DFT results

| Crystal | Space group | System | expt. | Method | Result |
|---|---|---|---|---|---|
| As5Ga6P | Cm | under biaxial strain of -2% in the (010) plane | - | r²SCAN | a-axis lattice constant 6.756 Å; b-axis lattice constant 12.08 Å; cell length c 6.755 Å; ρ 5.265 g/cc; mean nearest-neighbour (NN) spacing 2.386 Å; shortest bond length from P to its first coordination sphere 2.346 Å |
| G-phase Al12Mn | - | - | a = 7.5 Å (1/0 cubic approximant) | r²SCAN | a-axis lattice constant 7.406 Å; ρ 3.096 g/cc; mean nearest-neighbour (NN) spacing 2.641 Å |
| AsNb3P3Ta | Cm | - | - | r²SCAN | a-axis lattice constant 11.99 Å; b-axis lattice constant 3.354 Å; cell length c 6.752 Å; ρ 7.998 g/cc; mean nearest-neighbour (NN) spacing 2.544 Å; lattice angle β of the conventional cell 106.3 degrees |
| C4CoHgN4Se4 | I-4 | under biaxial strain of +1.6% in the (001) plane | unstrained C4CoHgN4Se4 (I-4): a = 11.281 Å (X-ray diffraction) | HSE | a-axis lattice constant 11.52 Å; cell length c 5.265 Å; ρ 3.231 g/cc; mean nearest-neighbour (NN) spacing 1.508 Å; shortest bond length from C to its first coordination sphere 1.158 Å; maximum first-shell C–neighbour separation r_max 1.158 Å |
| Sc4Ag2MgAl | R-3m | - | - | r²SCAN | a-axis lattice constant 4.885 Å; cell length c 24.03 Å; ρ 4.481 g/cc; mean nearest-neighbour (NN) spacing 2.937 Å; shortest bond length from Ag to its first coordination sphere 2.920 Å; maximum first-shell Ag–neighbour separation r_max 3.543 Å |
| BaGa | P-1 | - | - | r²SCAN | a-axis lattice constant 6.360 Å; b-axis lattice constant 6.670 Å; cell length c 7.024 Å; ρ 5.135 g/cc; mean nearest-neighbour (NN) spacing 3.002 Å |
| strontium aluminum niobate | P4/mmm | uniaxial [001] strain of -2% | - | HSE | a-axis lattice constant 3.938 Å; cell length c 7.635 Å; ρ 5.486 g/cc; mean nearest-neighbour (NN) spacing 2.065 Å; shortest bond length from Nb to its first coordination sphere 1.918 Å; maximum first-shell Nb–neighbour separation r_max 1.969 Å |
| Al2O7Ti2 | C2/c | under 12 GPa | - | r²SCAN | a-axis lattice constant 6.637 Å; b-axis lattice constant 7.324 Å; cell length c 9.821 Å; ρ 3.841 g/cc; mean nearest-neighbour (NN) spacing 1.771 Å; shortest bond length from O to its first coordination sphere 1.753 Å |
| ordered W0.5Mo0.5Pd2 | P4/mmm | - | - | r²SCAN | a-axis lattice constant 2.752 Å; cell length c 11.93 Å; ρ 12.97 g/cc; mean nearest-neighbour (NN) spacing 2.745 Å |
| AsGaInP | Pmm2 | under 1 GPa | - | HSE | a-axis lattice constant 4.043 Å; b-axis lattice constant 4.067 Å; cell length c 5.790 Å; ρ 5.065 g/cc; mean nearest-neighbour (NN) spacing 2.446 Å; shortest bond length from P to its first coordination sphere 2.399 Å |
| AlAs2Ga4Sb3 | Imm2 | under biaxial strain of +1% in the (100) plane | - | HSE | a-axis lattice constant 4.195 Å; b-axis lattice constant 21.25 Å; cell length c 6.013 Å; ρ 5.087 g/cc; mean nearest-neighbour (NN) spacing 2.539 Å; shortest bond length from As to its first coordination sphere 2.484 Å |
| hexachlorobenzene (C6Cl6) | - | - | - | r2SCAN+D3(BJ) | a-axis lattice constant 7.973 Å; b-axis lattice constant 3.767 Å; cell length c 16.32 Å; ρ 2.156 g/cc; mean nearest-neighbour (NN) spacing 1.554 Å; lattice angle β of the conventional cell 116.5 degrees |
| ordered Sc3Te0.5Se0.5 | Amm2 | under biaxial strain of +1% in the (001) plane | - | r²SCAN | a-axis lattice constant 8.839 Å; b-axis lattice constant 3.722 Å; cell length c 11.09 Å; ρ 4.336 g/cc; mean nearest-neighbour (NN) spacing 2.859 Å; shortest bond length from Sc to its first coordination sphere 2.789 Å |
| ordered Bi2S1.5Te1.5 | Cm | under biaxial strain of +1.5% in the (0001) plane | - | r2SCAN+D3(BJ) | a-axis lattice constant 7.375 Å; b-axis lattice constant 4.258 Å; cell length c 19.65 Å; ρ 7.132 g/cc; mean nearest-neighbour (NN) spacing 2.968 Å; shortest bond length from Te to its first coordination sphere 3.024 Å |
| AgAl2Cu3Ir2 | R3m | under biaxial strain of -1% in the (0001) plane | - | r²SCAN | a-axis lattice constant 4.203 Å; cell length c 20.65 Å; ρ 11.62 g/cc; mean nearest-neighbour (NN) spacing 2.521 Å; shortest bond length from Ag to its first coordination sphere 2.546 Å; maximum first-shell Ag–neighbour separation r_max 2.611 Å |
| MoN4Ta2W | P3m1 | - | - | r²SCAN | a-axis lattice constant 2.884 Å; cell length c 11.62 Å; ρ 13.84 g/cc; mean nearest-neighbour (NN) spacing 2.179 Å; shortest bond length from Mo to its first coordination sphere 2.192 Å; maximum first-shell Mo–neighbour separation r_max 2.280 Å |
| Al2BaHfO6 | P21/c | under 2.5 GPa | - | r²SCAN | a-axis lattice constant 5.437 Å; b-axis lattice constant 5.173 Å; cell length c 10.44 Å; ρ 5.865 g/cc; mean nearest-neighbour (NN) spacing 1.858 Å; average Hf-site bond length (6 nearest neighbors) 2.088 Å |
| Mg2Hg6S5Se3 | P3m1 | - | - | r²SCAN | a-axis lattice constant 4.225 Å; cell length c 27.45 Å; ρ 6.454 g/cc; mean nearest-neighbour (NN) spacing 2.551 Å |
| ZrW2AlC2 | P63/mmc | - | - | r²SCAN | a-axis lattice constant 3.083 Å; cell length c 19.07 Å; ρ 10.79 g/cc; mean nearest-neighbour (NN) spacing 2.270 Å |
| IrSn4 | Ccce | -1.2% biaxial strain in the (010) plane | - | r²SCAN | a-axis lattice constant 6.274 Å; b-axis lattice constant 11.72 Å; cell length c 6.228 Å; ρ 9.674 g/cc; mean nearest-neighbour (NN) spacing 2.751 Å; shortest bond length from Ir to its first coordination sphere 2.751 Å |
| In3Rh2Ru | I4/mmm | - | - | r²SCAN | a-axis lattice constant 4.532 Å; cell length c 19.25 Å; ρ 10.94 g/cc; mean nearest-neighbour (NN) spacing 2.768 Å; shortest bond length from Rh to its first coordination sphere 2.771 Å; maximum first-shell Rh–neighbour separation r_max 2.783 Å |
| C7H6Cl4N2O2 | Cc | - | - | HSE06+D3 | a-axis lattice constant 5.645 Å; b-axis lattice constant 17.64 Å; cell length c 11.31 Å; ρ 1.726 g/cc; mean nearest-neighbour (NN) spacing 1.267 Å; lattice angle β of the conventional cell 93.82 degrees |
| Fe3Ni5 | R-3m | +1.6% biaxial strain in the (0001) plane | - | GGA-PBEsol | a-axis lattice constant 2.507 Å; cell length c 48.15 Å; ρ 8.761 g/cc; mean nearest-neighbour (NN) spacing 2.465 Å; shortest bond length from Ni to its first coordination sphere 2.460 Å; maximum first-shell Ni–neighbour separation r_max 2.507 Å |
| S7Sn3TeTi | P3m1 | - | - | r2SCAN+rVV10 | a-axis lattice constant 3.653 Å; cell length c 24.14 Å; ρ 4.498 g/cc; mean nearest-neighbour (NN) spacing 2.574 Å; shortest bond length from Te to its first coordination sphere 2.894 Å; maximum first-shell Te–neighbour separation r_max 2.894 Å |